{"formula": "InVSe4", "sg": "#31", "case": "(001) biaxial strain, ε = +0.8%", "xc": "PBE+D3(BJ)", "maximum first-shell bond length around vanadium [angstrom]": 2.542, "strain perpendicular to the (001) plane [%]": -0.755}
{"formula": "BaZn", "sg": "#221", "xc": "r²SCAN", "density of states within about 0.2 eV of the Fermi energy [states/eV per atom]": 0.743, "mean magnitude of the group velocity on the Fermi surface [10⁵ m/s]": 6.326}
{"formula": "NiCo2S4", "sg": "Fd-3m", "case": "+1.5% biaxial strain in the (001) plane, other dimensions held", "xc": "GGA-PBEsol", "average nearest-neighbor distance [angstrom]": 2.183, "shortest Ni nearest-neighbour distance [angstrom]": 2.164, "maximum first-shell bond length around nickel [angstrom]": 2.164}
{"formula": "LiNbO3-type MnTiO3", "case": "at 2 GPa", "measured": "MnTiO3 (R-3) at ambient pressure: volume = 10.89 Å³/atom (diffraction)", "xc": "GGA-PBEsol", "cell volume per atom [Å³/atom]": 10.3}
{"formula": "HfZr3O8", "sg": "#115", "case": "(001) biaxial strain, ε = -0.8%", "xc": "PW91", "cell volume per atom [Å³/atom]": 11.4}
{"formula": "In4Te2SeS", "sg": "#156", "case": "(0001) biaxial strain, ε = -0.5%", "xc": "HSE", "computed min. direct gap [eV]": 0.640}
{"formula": "HfScAuGa", "sg": "#216", "case": "at the lattice parameters of LuScAuGa", "xc": "GGA-PBEsol", "average nearest-neighbor distance [angstrom]": 2.958, "mean distance between the hafnium site and the 8 closest atoms [angstrom]": 2.958}
{"formula": "Zr4Se4TeS3", "case": "sheet", "xc": "r²SCAN", "remark": "doubtful", "electron affinity [eV]": 5.20}
{"formula": "CdZn3Se4", "sg": "#8", "case": "at 12 GPa", "xc": "PBE+D3(BJ)", "m_e* [m0]": 0.11}
{"formula": "Fe2CoNi2", "sg": "#166", "case": "(0001) biaxial strain, ε = +0.75%", "xc": "GGA-PBEsol", "cell parameter a [angstrom]": 2.480, "length of lattice vector c [angstrom]": 30.50, "mass per unit volume [g/cm^3]": 8.830, "average nearest-neighbor distance [angstrom]": 2.466, "shortest Fe nearest-neighbour distance [angstrom]": 2.476, "maximum first-shell bond length around iron [angstrom]": 2.563}
{"formula": "PbTi2HfS6", "sg": "#123", "xc": "PET-OMAD-S (machine-learned potential)", "lowest optical-branch frequency at the BZ center (negative for an imaginary mode) [cm⁻¹]": -201.7}
{"formula": "La4FeCo3Si4", "sg": "I-42m", "xc": "SevenNet-l3i5 (machine-learned potential)", "arithmetic mean of the Voigt and Reuss shear moduli [GPa]": 25.26, "modulus of elasticity (Hill average) [GPa]": 63.65, "elastic modulus C11 [GPa]": 133.8, "elastic modulus C12 [GPa]": 28.79, "elastic modulus C13 [GPa]": 34.98, "elastic modulus C33 [GPa]": 33.03}
{"formula": "hexagonal NiSe", "xc": "GGA-PBEsol", "density of states within about 0.2 eV of the Fermi energy [states/eV per atom]": 0.621, "mean magnitude of the group velocity on the Fermi surface [10⁵ m/s]": 4.495, "orientationally averaged unscreened plasma frequency [eV]": 5.370, "Drude plasma frequency for light polarized in the basal plane [eV]": 4.787, "intraband plasma energy for polarisation parallel to the c axis [eV]": 6.379, "mean ρ_0 × λ over crystal directions [10⁻¹⁶ Ω m²]": 8.433}
{"formula": "MgZn3O4", "sg": "#8", "xc": "DFT-LDA", "remark": "doubtful: it includes the strain energy of another functional's geometry", "formation energy from the elements [eV atom⁻¹]": -2.00}
{"formula": "SrCaHfNbO6", "sg": "#216", "xc": "r²SCAN", "mass per unit volume [g/cm^3]": 6.178, "average nearest-neighbor distance [angstrom]": 2.181, "cell parameter a [angstrom]": 8.104, "mean distance between the niobium site and the 6 closest atoms [angstrom]": 2.005}
{"formula": "Al3P2As", "sg": "P3m1", "xc": "PBEsol+D3(BJ)-ATM", "formation energy from the elements [eV atom⁻¹]": -0.47}
{"formula": "naquite (FeSi)", "xc": "PBE+SOC", "cell volume per atom [Å³/atom]": 11.0}
{"formula": "HfSeTe", "case": "atomically thin sheet, at the lattice parameters of WSeTe", "xc": "GGA-PBEsol", "computed band gap E_g [eV]": 0.00}
{"formula": "SnSeTe", "sg": "#6", "case": "at the lattice parameters of MoSeTe", "xc": "DFT-LDA", "density of states within about 0.4 eV of the Fermi energy [states/eV per atom]": 0.484}
{"formula": "WMo5", "sg": "#12", "case": "(100) in-plane biaxial strain of +3%, no out-of-plane cell relaxation", "xc": "EAM (force field)", "E(ε) − E(0) [meV per atom]": 53.56, "average in-plane normal stress (+ tensile, − compressive) [GPa]": 16.93}
{"formula": "SiC", "sg": "#187", "measured": "SiC (cubic, beta, F-43m): formation enthalpy = -65.3 kJ/mol (298.15 K)", "xc": "rSCAN", "remark": "doubtful: it includes the strain energy of another functional's geometry", "formation energy from the elements [eV atom⁻¹]": 1.12}
{"formula": "Hf2TiCrN4", "sg": "P2/m", "case": "+0.5% biaxial strain in the (100) plane", "xc": "GGA-PBE", "net magnetic moment μ [μB per atom]": 0.00}
{"formula": "Ta3NbTi2C6", "sg": "#6", "case": "(001) biaxial strain, ε = +2.25%", "xc": "SevenNet-l3i5 (machine-learned potential)", "cell volume per atom [Å³/atom]": 11.2}
{"formula": "Si2GeO6", "sg": "#21", "xc": "GGA-PBE", "remark": "doubtful", "harmonic mean of the directional hole effective masses [m0]": 2.857}